Simulation summary

Formula; Symmetry; Case; measured; Method; Remark; Result
cubic perovskite SrFeO3; Pm-3m; in the ferromagnetic phase; SrFeO3 (Pm-3m): saturation moment per atom = 0.7 μB (in a saturating field, 4 K, pulsed-field magnetization along [111]); DFT (PBEsol); -; net magnetic moment μ 0.69 μB per atom
InB3Sb4; Pm; -; -; PET-MAD-S 1.6 (machine-learned potential); -; K_0 74 GPa
NiPdSi2; P21; -; -; DFT (r2SCAN); -; DOS(E_F) 0.232 states/eV per atom
SiSn; Cm; -2% uniaxial deformation along [010]; -; DFT (PBE); -; DOS within ~0.2 eV of E_F 0.082 states/eV per atom
B2PN; -; two-dimensional (2D) nanosheet, ε_biax = -1.5% in plane; -; WC; without LO-TO splitting; top zone-centre optical mode 1315 1/cm
CoNiSi; F-43m; on the lattice of PtNiSi; -; DFT (PBE); -; min. optical phonon freq. at Γ (imag. as negative) 157.1 1/cm
InGaSSe; P-6m2; -; -; PBE+D3(BJ); -; K_0 29 GPa
Sc3AlN4; Cmmm; -; -; DFT (PBE); -; "crystal density 4.192 g/cc; average nearest-neighbor distance 2.185 angstrom; lattice parameter along the a axis 6.226 angstrom; b 8.877 angstrom; lattice parameter c 3.123 angstrom; average distance from the Al site to its 6 nearest neighbors 2.162 angstrom"
Ge3N4; I-43d; -; -; MACE-MPA-0+D3(BJ) (machine-learned potential); -; total energy with respect to the P63/m structure 61.87 meV per atom
W2MoReS8; P-6m2; [1-100]–[11-20] shear strain: +3%; -; rev-vdW-DF2; -; computed energy gap 0.00 eV
TaNbC; P-3m1; +1.5% (11-20) biaxial strain; -; DFT (LDA); -; "energy difference ΔE with respect to the unstrained lattice 9.379 meV per atom; mean in-plane stress (negative in compression) 7.492 GPa"
W2SSe3; P-3m1; -; -; PBE+D3(BJ); -; "crystal density 9.171 g/cc; average nearest-neighbor distance 2.493 angstrom; lattice parameter along the a axis 3.246 angstrom; lattice parameter c 25.26 angstrom; average distance from the W site to its 6 nearest neighbors 2.503 angstrom"
Re4Se5Te3; P3m1; -; -; DFT (LDA); -; "DOS within ~0.4 eV of E_F 0.781 states/eV per atom; largest atomic spin magnetic moment 0.000 μ_B"
Ir2RhAl3; P4/mmm; -; -; DFT (PBE); without LO-TO splitting; top zone-centre optical mode 414 1/cm
HfTaSe4; -; two-dimensional (2D) nanosheet, uniaxially strained in-plane by +1%, normal to a shortest lattice vector; -; DFT (PBE); -; "DOS within ~0.2 eV of E_F 0.373 states/eV per atom; energy difference ΔE with respect to the unstrained lattice 0.847 meV per atom; 2D uniaxial stress σ (positive in tension) 0.720 N/m"
Hf2Zr4Ni3Pt3Ge6; P-4m2; -; -; r²SCAN+SOC; -; computed minimum direct band gap 0.417 eV
Al6PAs3Sb2; P3m1; -; -; DFT (PBE); -; "aggregate shear-wave velocity V_S 3.099 km s⁻¹; θ_D from elastic constants 350.0 K"
TiMoN2; Pmm2; -; -; DFT (r2SCAN); -; θ_D from elastic constants 892.3 K
InAl2N3; Cc; -1.5% (001) biaxial strain; -; DFT (PBEsol); -; "lattice parameter along the a axis 9.592 angstrom; b 5.554 angstrom; lattice parameter c 6.123 angstrom; crystal density 4.996 g/cc; average nearest-neighbor distance 1.913 angstrom; shortest center-to-vertex distance in the In coordination polyhedron 2.117 angstrom"
α-MoB2; P6/mmm; -1% biaxial strain in the (0001) plane; -; DFT (r2SCAN); -; "DOS within ~0.2 eV of E_F 0.475 states/eV per atom; average electron speed at the Fermi level 6.724 10⁵ m/s; energy difference ΔE with respect to the unstrained lattice 2.883 meV per atom; mean in-plane stress (negative in compression) -5.306 GPa"
SrCa2F6; I4/mmm; -2% (001) biaxial strain; -; DFT (PBE); -; "lattice parameter along the a axis 3.894 angstrom; lattice parameter c 17.15 angstrom; crystal density 3.599 g/cc; average nearest-neighbor distance 2.396 angstrom; shortest center-to-vertex distance in the F coordination polyhedron 2.384 angstrom; maximum distance from F to its first-shell neighbors 3.057 angstrom"
Hg2SSe; Cm; -; -; Stillinger-Weber (force field); without LO-TO splitting; top zone-centre optical mode 338 1/cm
HgZnSTe; P3m1; -; -; revPBE; -; cell volume per atom 29.5 A^3/atom
MoSSe; P3m1; -; -; rev-vdW-DF2; -; cell volume per atom 18.9 A^3/atom
NdLiOS; P4/nmm; -; -; DFT (PBEsol); -; largest atomic spin magnetic moment 2.844 μ_B
hexagonal LiI; -; +2.4% (0001) biaxial strain; unstrained LiI (Fm-3m): volume = 27.00 Å³/atom (diffraction); PET-OMat-S (machine-learned potential); -; cell volume per atom 34.3 A^3/atom
Pb3Si5; P3m1; -; -; rev-vdW-DF2; -; "lattice parameter along the a axis 3.807 angstrom; lattice parameter c 16.97 angstrom; crystal density 5.940 g/cc; average nearest-neighbor distance 2.494 angstrom; shortest center-to-vertex distance in the Si coordination polyhedron 2.329 angstrom; maximum distance from Si to its first-shell neighbors 2.345 angstrom"
HfTiO4; P21; -; HfTiO4 (Pbcn): density = 7.21 g/cm³; DFT (PBE); -; "lattice parameter along the a axis 5.006 angstrom; b 5.061 angstrom; lattice parameter c 5.189 angstrom; crystal density 7.438 g/cc; average nearest-neighbor distance 1.993 angstrom; lattice angle β of the conventional cell 99.64 degrees"
V3PdZn8; P4/mmm; -; -; DFT (PBEsol); "not the ground state; doubtful"; computed energy gap 0.00 eV
Zn2SnGeO6; R3; +1.6% (0001) biaxial strain; -; rigid-ion Morse (force field); -; "energy difference ΔE with respect to the unstrained lattice 6.236 meV per atom; mean in-plane stress (negative in compression) 6.002 GPa"
Li2NbBiO6; R-3; +0.8% (0001) biaxial strain; -; DFT (PBEsol); -; computed minimum direct band gap 1.704 eV
zinc-blende ZnS; F-43m; -1.5% biaxial strain in the (110) plane; unstrained ZnS (sphalerite, F-43m): density = 4 g/cm³ (natural, 1.18 wt% Fe); DFT (PBEsol); -; "crystal density 4.284 g/cc; average nearest-neighbor distance 2.302 angstrom; shortest center-to-vertex distance in the S coordination polyhedron 2.302 angstrom; maximum distance from S to its first-shell neighbors 2.312 angstrom; out-of-plane strain ε_⊥ for the (110) orientation 1.192 %"